DFT results

- Ge3Si (P3m1, no. 156), P_{Ge} defect (site 5 of 9), on 1 of 27 sublattice sites: GGA-PBEsol cell parameter a 3.954 angstrom, lattice constant c 19.55 angstrom, ⟨dNN⟩ (dopant site, 4-fold coordination) 2.366 angstrom, atomic volume change ΔΩ/Ω0 -0.437 %
- NdOI (P4/nmm): PBE+D3(BJ) cell parameter a 4.044 angstrom, lattice constant c 8.913 angstrom, density 6.544 g/cm3, mean NN distance 2.682 angstrom, average spacing between adjacent layers 8.913 angstrom [experiment: a = 4.051, c = 9.172 Å]
- Sn2Si3C5 (P3m1), N substituting for C (site 5 of 5), 1 in 15: GGA-PBE cell parameter a 3.304 angstrom, lattice constant c 13.51 angstrom, ⟨dNN⟩ (dopant site, 4-fold coordination) 2.003 angstrom, atomic volume change ΔΩ/Ω0 -0.199 %
- MnFe2Co (P2/m, no. 10): GGA-PBE cell parameter a 2.460 angstrom, length of lattice vector b 4.001 angstrom, lattice constant c 4.702 angstrom, cell angle beta (conventional cell) 100.2 °
- tetragonal PbTiO3: GGA-PBEsol cell parameter a 3.861 angstrom [experiment: a = 3.9, c = 4.142 Å (tetragonal perovskite, 298 K, X-ray powder diffraction)]
- HfZrO4 (P-4m2, no. 115), N_{O} defect (10-fold site), with 6.25% nitrogen: LDA cell parameter a 3.568 angstrom, lattice constant c 5.062 angstrom, ⟨dNN⟩ (dopant site, 10-fold coordination) 2.421 angstrom, atomic volume change ΔΩ/Ω0 0.647 %
- SnSi4 (C2/m, no. 12), P_{Si} defect (site 2 of 4), on 1 of 24 sublattice sites: GGA-PBE cell parameter a 7.005 angstrom, length of lattice vector b 4.024 angstrom, lattice constant c 16.57 angstrom, ⟨dNN⟩ (dopant site, 4-fold coordination) 2.409 angstrom, atomic volume change ΔΩ/Ω0 -0.480 %
- orthorhombic PtSi (Pnma), As substituting for Si, 1 in 16: GGA-PBEsol cell parameter a 5.594 angstrom, length of lattice vector b 3.632 angstrom, lattice constant c 5.923 angstrom, ⟨dNN⟩ (dopant site, 8-fold coordination) 2.679 angstrom, atomic volume change ΔΩ/Ω0 1.052 %
- LaAgW2O8 (C2/m, no. 12): GGA-PBEsol cell parameter a 10.29 angstrom, length of lattice vector b 11.13 angstrom, lattice constant c 7.337 angstrom, density 7.555 g/cm3, mean NN distance 1.916 angstrom, cell angle beta (conventional cell) 129.0 °
- In3Ga2AlSb6 (P3m1, no. 156): r²SCAN cell parameter a 4.494 angstrom, lattice constant c 22.07 angstrom
- orthorhombic IrSi: GGA-PBEsol cell parameter a 5.539 angstrom, length of lattice vector b 3.226 angstrom, lattice constant c 6.281 angstrom, density 13.04 g/cm3, mean NN distance 2.412 angstrom, min. internuclear distance 2.412 angstrom [experiment: a = 5.546 Å (powder, on the paper's own axes), density 13.1 g/cm³]
- GaAlP2 (R3m): GGA-PBE cell parameter a 3.893 angstrom, lattice constant c 19.07 angstrom, density 3.157 g/cm3, mean NN distance 2.382 angstrom, min. internuclear distance 2.381 angstrom
- Ge7Si3 (Cm, no. 8): GGA-PBEsol cell parameter a 6.869 angstrom, length of lattice vector b 3.968 angstrom, lattice constant c 16.32 angstrom
- α-LiH2N: GGA-PBEsol cell parameter a 4.906 angstrom, lattice constant c 10.24 angstrom [experiment: a = 5.01, c = 10.22 Å (tetragonal)]
- HgZnSSe (R3m, no. 160): GGA-PBE cell parameter a 4.142 angstrom, lattice constant c 20.32 angstrom
- SnSiGe2 (R3m, no. 160), B_{Si} defect, with 25% boron: GGA-PBE cell parameter a 4.061 angstrom, lattice constant c 20.48 angstrom, ⟨dNN⟩ (dopant site, 4-fold coordination) 2.220 angstrom, atomic volume change ΔΩ/Ω0 -5.550 %